Calculated properties

Li2RhAlO4 (P-3m1) / WC (remark: doubtful) / hole effective mass (harmonic mean over directions): 5.452 m_0
osmium rhodium boride OsRh3B8 (Amm2, no. 38), (001)-plane biaxial strain: -2.4% / SevenNet-l3i5 (machine-learned potential) / volume per atom: 9.0 Å^3/atom
cubic perovskite LaFeO3 / PBEsol (remark: doubtful) / volume per atom: 11.0 Å^3/atom; vs experiment: LaFeO3 (Pnma): volume 12.10 Å³/atom (50 K, diffraction)
rubidium cadmium bromide RbCdBr3 (P63/mmc, no. 194) / rSCAN / formation energy per atom: -1.52 eV per atom; vs experiment: RbCdBr3 (Pnma): formation enthalpy -727 kJ/mol (by solution calorimetry)
niobium titanium oxide Nb3TiO8 (P2/m, no. 10), uniaxially strained by +0.75% along [001] / PBEsol / longest Nb–X distance (X = first-shell neighbor): 2.062 angstrom / mean ε_trans: -0.306 %
Sr2ZnTeO6 (C2/m, no. 12) / PBEsol (remark: doubtful) / hole effective mass (harmonic mean over directions): 1.187 m_0
gold thallium sulfide AuTlS2 (P3m1, no. 156) / r²SCAN / density of electronic states g(E) within roughly 0.2 eV on either side of the Fermi level: 0.323 states/eV per atom / mean carrier speed at the Fermi energy: 3.239 10⁵ m/s
c-BP, (110)-plane biaxial strain: +1.2% / PBE0 / calculated minimum vertical band gap: 4.757 eV; vs experiment: BP (F-43m): smallest direct gap 4.25 eV (film, photo- and electroreflectance)